Computed values

DyScS3 in Pnma | HSE06 hybrid DFT (remark: 4f levels left out) | calculated direct gap Eg^dir: 2.95 eV
Sr2ClF3 in P-3m1 | r2SCAN meta-GGA | calculated direct gap Eg^dir: 6.74 eV
K2Cd2O3 in P21/c | HSE06 hybrid DFT | calculated direct gap Eg^dir: 1.96 eV
KLa2PTe2 in P-3m1 | HSE06 hybrid DFT | calculated direct gap Eg^dir: 1.69 eV
Ca3H2S2 in R-3m | r2SCAN meta-GGA | calculated direct gap Eg^dir: 3.50 eV
Ba2Be4Al2O9 in P-62c | r2SCAN meta-GGA | calculated direct gap Eg^dir: 4.59 eV
VBO4 in I-4 | HSE06 hybrid DFT | calculated direct gap Eg^dir: 4.55 eV
Nb2MoO6(SeO3)2 in C2 | HSE06+D3 | calculated direct gap Eg^dir: 3.52 eV | ρ: 4.31 g/cc | formation energy with respect to competing phases: 66 meV/atom
BaPoO3 in Pna21 | HSE06 hybrid DFT | calculated direct gap Eg^dir: 2.27 eV
Zr2Br6Cl in C2/m | HSE06 hybrid DFT | calculated direct gap Eg^dir: 1.34 eV
TlInO2Br2 in P2/c | HSE06 hybrid DFT | calculated direct gap Eg^dir: 2.47 eV
PbI2 in P63/mmc | HSE06 hybrid DFT | calculated direct gap Eg^dir: 3.18 eV; vs lab value: PbI2 (2H, P-3m1): band gap = 2.53 eV
Zn2P2S6 in C2/m | HSE06+D3 | calculated direct gap Eg^dir: 3.51 eV | ρ: 3.38 g/cc | formation energy with respect to competing phases: -20 meV/atom; vs lab value: density = 3.24 g/cm³ (monoclinic, calculated from lattice parameters, X-ray)
RbSnI2Cl in Pnma | HSE06 hybrid DFT | calculated direct gap Eg^dir: 1.53 eV | ρ: 3.99 g/cc | formation energy with respect to competing phases: 12 meV/atom
Sr2InO3Cl in P4/nmm | HSE06 hybrid DFT | calculated direct gap Eg^dir: 4.61 eV
wurtzite InN in P63mc | HSE06 hybrid DFT | calculated direct gap Eg^dir: 0.71 eV; vs lab value: band gap = 0.7 eV (wurtzite, 298 K, approximate)
MnBrCl in Pmm2 | r²SCAN+rVV10 | calculated direct gap Eg^dir: 3.74 eV
Ba2InSbO6 in Fm-3m | HSE06 hybrid DFT | calculated direct gap Eg^dir: 2.74 eV
CaHg2F6 in I4/mmm | HSE06 hybrid DFT | calculated direct gap Eg^dir: 3.81 eV
CsSnF3 in Pm-3m | HSE06 hybrid DFT | calculated direct gap Eg^dir: 2.32 eV
TaCu3Po2Te2 in Cmm2 | HSE06 hybrid DFT | calculated direct gap Eg^dir: 2.05 eV
PbTi2SnO6 in C2/m | HSE06 hybrid DFT | calculated direct gap Eg^dir: 2.68 eV
Pa3O4N2Br in R3m, NSP calculation | GGA-PBE | calculated direct gap Eg^dir: 1.85 eV
Li3Bi in Fm-3m | HSE06+D3 | calculated direct gap Eg^dir: 2.35 eV | ρ: 5.77 g/cc | formation energy with respect to competing phases: -95 meV/atom; vs lab value: density = 4.98 g/cm³ (cubic)
AgI in F-43m | HSE06 hybrid DFT | calculated direct gap Eg^dir: 2.50 eV; vs lab value: band gap = 2.8 eV (zincblende)
RbCdZrF7 in Cmcm | r2SCAN meta-GGA | calculated direct gap Eg^dir: 6.13 eV
Mg2IrH7 in R-3m | HSE06 hybrid DFT | calculated direct gap Eg^dir: 5.32 eV
Hf2GeS6 in P-3m1 | HSE06 hybrid DFT | calculated direct gap Eg^dir: 1.99 eV
LiMgAlO3 in C2/m | r2SCAN meta-GGA | calculated direct gap Eg^dir: 6.77 eV
CdI2-type GeI2 in P-3m1 | HSE06+D3 | calculated direct gap Eg^dir: 2.50 eV | ρ: 5.34 g/cc | formation energy with respect to competing phases: -66 meV/atom; vs lab value: band gap = 2.59 eV (optical measurement)
RaBeSe2 in C2/c | HSE06 hybrid DFT | calculated direct gap Eg^dir: 3.47 eV
Pb2Cu2Ge3O9 in P-1, NSP calculation | HSE06+D3 | calculated direct gap Eg^dir: 2.67 eV | ρ: 7.22 g/cc